Calculated properties

According to r²SCAN, Ba3LaO4 (C2/m) has a ρel-ph (T = 300 K, lowest-resistivity direction) of 30.73 μΩ cm.
According to r²SCAN, Nb₂Cu (Fmmm) has a ρel-ph (T = 300 K, lowest-resistivity direction) of 14.32 μΩ cm.
According to r²SCAN, Y₂B₃C₂ (Cmmm) has a ρel-ph (T = 300 K, lowest-resistivity direction) of 16.10 μΩ cm.
According to PBEsol, Sc₅P₄Se (I4/m) has a ρel-ph (T = 300 K, lowest-resistivity direction) of 13.53 μΩ cm, an electrical resistivity anisotropy ratio (max/min) of 1.08, a ρph(77 K) from Ziman's resistivity formula of 1.14 μΩ cm, a phonon-limited temperature coefficient of resistivity α (300 K) of 0.412 % per K, a Drude relaxation time at 300 K of 24.4 fs and a DFT-PBEsol intraband plasma frequency of 3.75 eV.
At the PBEsol level, Fe8Co2Ga (R3m) shows a ρel-ph (T = 300 K, lowest-resistivity direction) of 14.75 μΩ cm, an average phonon-limited current spin polarization of 82 %, an abs(mean current spin polarization), e–ph scattering only of 82 % and a highest spin polarisation of the phonon-limited conductivity along any direction of 83 %.
According to PBEsol, L12 NiPt₃ has a ρel-ph (T = 300 K, lowest-resistivity direction) of 10.77 μΩ cm, an abs(mean current spin polarization), e–ph scattering only of 0.00 % and a highest spin polarisation of the phonon-limited conductivity along any direction of 0.00 %.
According to PBEsol, ZnTi₃N₂ (P6₃/mmc) has a ρel-ph (T = 300 K, lowest-resistivity direction) of 39.83 μΩ cm, an electrical resistivity anisotropy ratio (max/min) of 1.11, a ρph(77 K) from Ziman's resistivity formula of 4.35 μΩ cm, a phonon-limited temperature coefficient of resistivity α (300 K) of 0.425 % per K, a Drude relaxation time at 300 K of 18.0 fs and a DFT-PBEsol intraband plasma frequency of 2.57 eV.
According to PBEsol, Zr₂Ge₃Si (Pmma) has a ρel-ph (T = 300 K, lowest-resistivity direction) of 15.55 μΩ cm, an electrical resistivity anisotropy ratio (max/min) of 3.49, a ρph(77 K) from Ziman's resistivity formula of 2.44 μΩ cm, a phonon-limited temperature coefficient of resistivity α (300 K) of 0.382 % per K, a Drude relaxation time at 300 K of 17.7 fs and a DFT-PBEsol intraband plasma frequency of 3.62 eV.
According to PBEsol, LiCu2Ga4 (P4/mmm) has a ρel-ph (T = 300 K, lowest-resistivity direction) of 7.19 μΩ cm, an electrical resistivity anisotropy ratio (max/min) of 1.39, a ρph(77 K) from Ziman's resistivity formula of 1.46 μΩ cm, a phonon-limited temperature coefficient of resistivity α (300 K) of 0.355 % per K, a Drude relaxation time at 300 K of 10.4 fs and a DFT-PBEsol intraband plasma frequency of 7.72 eV.
At the r²SCAN level, Th₅Rh₂ (C2/c) shows a ρel-ph (T = 300 K, lowest-resistivity direction) of 110.74 μΩ cm.
According to r²SCAN, Y₃Ge₂ (P4/mbm) has a ρel-ph (T = 300 K, lowest-resistivity direction) of 104.35 μΩ cm.
According to r²SCAN, Hf₅N₄ (R3̄m) has a ρel-ph (T = 300 K, lowest-resistivity direction) of 75.46 μΩ cm.
According to r²SCAN, C15 CaPd₂ (Fd3̄m) has a ρel-ph (T = 300 K, lowest-resistivity direction) of 20.26 μΩ cm.
At the r²SCAN level, Ag₃Al₄ (R3̄m) shows a ρel-ph (T = 300 K, lowest-resistivity direction) of 5.86 μΩ cm.
According to PBEsol, Nb₅Se₄ (I4/m) has a ρel-ph (T = 300 K, lowest-resistivity direction) of 65.59 μΩ cm, an electrical resistivity anisotropy ratio (max/min) of 1.36, a ρph(77 K) from Ziman's resistivity formula of 13.22 μΩ cm, a phonon-limited temperature coefficient of resistivity α (300 K) of 0.360 % per K, a Drude relaxation time at 300 K of 7.1 fs and a DFT-PBEsol intraband plasma frequency of 2.93 eV.
According to r²SCAN, Ba₂Zn (I4/mmm) has a ρel-ph (T = 300 K, lowest-resistivity direction) of 41.61 μΩ cm.
In experiments on HfN (Fm-3m), the plasma energy is 8.09 eV (film, 295 K, Drude-Lorentz fit to published optical spectra). According to PBEsol, rock-salt HfN has a ρel-ph (T = 300 K, lowest-resistivity direction) of 11.00 μΩ cm, an electrical resistivity anisotropy ratio (max/min) of 1.00, a ρph(77 K) from Ziman's resistivity formula of 1.39 μΩ cm, a phonon-limited temperature coefficient of resistivity α (300 K) of 0.416 % per K, a Drude relaxation time at 300 K of 5.1 fs and a DFT-PBEsol intraband plasma frequency of 9.32 eV.
According to r²SCAN, Sc₃Se₂S₂ (R3̄m) (spin-orbit: if heavy) has a ρel-ph (T = 300 K, lowest-resistivity direction) of 66.75 μΩ cm, an electrical resistivity anisotropy ratio (max/min) of 19.77, a phonon-limited resistivity at 77 K from the Ziman formula (r2SCAN, including any spin-orbit correction) of 13.32 μΩ cm, a (1/ρ)(dρ/dT) of the phonon-limited resistivity at 300 K in r2SCAN with any SOC correction of 0.371 % per K, an electron Drude lifetime τD at T = 300 K from r2SCAN, with spin–orbit correction if any of 7.8 fs and a r2SCAN plasma energy including any spin-orbit correction of 2.53 eV.